DFT results

formula  symmetry  case  measured  functional  remark  result
(010) orthorhombic CaH2F4 surface  No. 70  slab thickness = 10.1 Å  -  PBEsol  -  ionisation energy 8.8 eV
monoclinic SnGe3S2Te2  No. 6  N replacing S (5-fold site), 1/8 substitution  -  LDA  doubtful: it includes the strain energy of another functional's geometry  ΔE_sub 1.4 eV
tetragonal CdZnSiGeAs4  No. 82  -  -  HSE06  -  computed E_gap 1.3 eV
monoclinic SbFeO2F2  No. 15  -  -  r²SCAN+rVV10  -  maximum local spin moment 4.075 μB
(10-10) hexagonal Au2Cu surface  No. 189  slab thickness = 6.5 Å  -  vdW-DF3-opt1  -  DOS within ~0.2 eV of EF 0.329 states/eV per atom
tetragonal TaPO5  No. 129  neutral O self-interstitial, 28-atom simulation cell  -  GW (G₀W₀@r²SCAN)  -  computed largest gap near EF 4.753 eV; computed E_LUMO − E_HOMO 4.753 eV
Ir5CuAl4  P4/mmm  -  -  LDA  doubtful: it includes the strain energy of another functional's geometry  formation energy per atom -0.8 eV per atom
triclinic Cd5ZnSe5Te  No. 1  As replacing Se (site 2 of 5), 1/10 substitution  -  vdW-DF3-opt1  doubtful: it includes the strain energy of another functional's geometry  ΔE_sub 1.9 eV
ScAlO3 perovskite  Pnma  As substituting for Sc, 1 in 8  -  HSE06  -  computed largest gap near EF 5.463 eV; computed E_LUMO − E_HOMO 5.463 eV
trigonal La3Rh2CuIn3  No. 157  neutral Cu-on-In antisite, 27-atom simulation cell  -  HSE12  -  DOS within ~0.4 eV of EF 0.480 states/eV per atom
orthorhombic BaCaGe  No. 62  Mg replacing Ca, 1/8 substitution  -  r2SCAN  -  ΔE_sub 0.5 eV
MgGaAs  C2  (001) surface, 15.0 Å film  -  r2SCAN  doubtful: the cell's symmetry or starting geometry may have kept it from a lower structure  DOS within ~0.2 eV of EF 0.048 states/eV per atom
hexagonal Ta2NbMoSe8  No. 187  Bi replacing Ta, 16.7% Bi doping  -  r2SCAN  -  DOS within ~0.4 eV of EF 0.456 states/eV per atom
CsHgBrI2  P21/m  -  -  HSE06  -  computed E_gap 3.3 eV
tetragonal cadmium(II) selenide (CdSe)  No. 136  -  CdSe (P63mc): volume = 28.05 Å³/atom (diffraction)  MACE-MPA-0 (machine-learned potential)  -  volume 32 Å^3/atom
cubic PtCu  No. 221  -  -  HSE06  doubtful: the average over energy may be far from the value at the Fermi level itself, and can even change the other way  DOS within ~0.4 eV of EF 0.625 states/eV per atom